According to DFT-PBEsol, chlorine on the oxygen site ($\mathrm{Cl_{O}}$) (next to 3 Nb) in Nb$_{2}$O$_{5}$ [No. 59] (with 10% chlorine) has a cell length a of 3.878 angstrom, a cell parameter along the b axis of 13.02 angstrom, a c-axis length of 3.894 angstrom, an average distance from the impurity site to the 3 nearest atoms of 2.473 angstrom and a ΔV$_{atom}$/V$_{atom}$ of 0.717 %.
According to DFT-r2SCAN, yttrium on the calcium site ($\mathrm{Y_{Ca}}$) in CaSi$_{2}$ [No. 12] (1/12 substitution) has a cell length a of 6.638 angstrom, a cell parameter along the b axis of 3.833 angstrom, a c-axis length of 5.703 angstrom, an average distance from the impurity site to the 8 nearest atoms of 3.058 angstrom and a ΔV$_{atom}$/V$_{atom}$ of -0.657 %.
According to DFT-PBE, ε-NTi$_{2}$ [No. 136] has a cell length a of 4.954 angstrom, a c-axis length of 3.034 angstrom, a ρ$_{calc}$ of 4.895 g/cm3, an average nearest-neighbour interatomic distance of 2.079 angstrom and a min. internuclear distance of 2.079 angstrom. Measurements on it find a = 4.945, c = 3.034 Å (database) and a density of 4.913 g/cm³ (X-ray density).
According to DFT-PBE, K$_{2}$NaNb$_{3}$O$_{9}$ [No. 156] has a cell length a of 5.699 angstrom and a c-axis length of 7.022 angstrom.
According to DFT-PBE, CIn$_{2}$N [No. 166] has a cell length a of 3.343 angstrom, a c-axis length of 16.86 angstrom, a ρ$_{calc}$ of 7.809 g/cm3, an average nearest-neighbour interatomic distance of 2.380 angstrom and a min. internuclear distance of 2.374 angstrom.
At the r2SCAN+D3(BJ) level, BiSbSeTe2 [Cm] shows a cell length a of 7.362 angstrom, a cell parameter along the b axis of 4.250 angstrom and a c-axis length of 20.46 angstrom.
According to DFT-r2SCAN, sulfur on the selenium site ($\mathrm{S_{Se}}$) in BiCuOSe [No. 129] (1/8 substitution) has a cell length a of 3.916 angstrom, a c-axis length of 8.972 angstrom, an average distance from the impurity site to the 4 nearest atoms of 2.363 angstrom and a ΔV$_{atom}$/V$_{atom}$ of -0.864 %.
According to DFT-PBEsol, MnTe [P63/mmc] has a cell length a of 3.994 angstrom and a c-axis length of 6.270 angstrom. Experimentally, MnTe (P63/mmc) has a = 4.12, c = 6.7 Å (NiAs type, composition may deviate from nominal).